BaGd2Si3O10 (P21/m): theory against experiment

Volume: calculated: DFT-r2SCAN 13.89 Å³/atom | expt.: 13.84 Å³/atom (diffraction)